Crystal & Symmetry & Theory & E_f [eV per atom] & lab value \\
\hline
Fe5Co3 & R-3m & r2SCAN meta-GGA & -0.18 & - \\
tetragonal Ta₃Hf₂C₅ & I4/mmm & r2SCAN meta-GGA & -0.86 & - \\
orthorhombic PtKRbC₂ & Pnma & r2SCAN+rVV10 & -0.10 & - \\
monoclinic CuTe & P2₁/c & r2SCAN+rVV10 & -0.01 & CuTe (Pmmn): formation enthalpy -23.19 kJ/mol (powder, 298 K, high-speed emf) \\
TiFe2BeP & P4/nmm & r2SCAN+rVV10 & -0.61 & - \\
TlBi2O4Br & Amm2 & r2SCANh & -1.01 & - \\
CrFe2GaGe2 & Cmmm & r2SCAN meta-GGA & -0.01 & - \\
orthorhombic Fe₂CaAsN & Cmcm & r2SCAN meta-GGA & -0.68 & - \\
monoclinic MnCl₃ & C2/m & r2SCAN+U & -1.25 & - \\
cubic SnNi₄LuB & F4̄3m & r2SCAN meta-GGA & -0.09 & - \\
monoclinic Fe₂CoNa₂O₅ & P2₁ & r2SCAN meta-GGA & -1.63 & - \\
orthorhombic AgKTe & Pnma & r2SCAN+rVV10 & -0.73 & - \\
MgIn2Te4 & I-4 & r2SCAN+rVV10 & -0.61 & - \\
Ca2Tb3GeSi2 & Cmcm & r2SCAN meta-GGA & -0.73 & - \\
WTc3N4Cl8 & C2 & r2SCAN meta-GGA & -0.59 & - \\
orthorhombic WCr₃O₈ & Immm & r2SCAN+U & -2.25 & - \\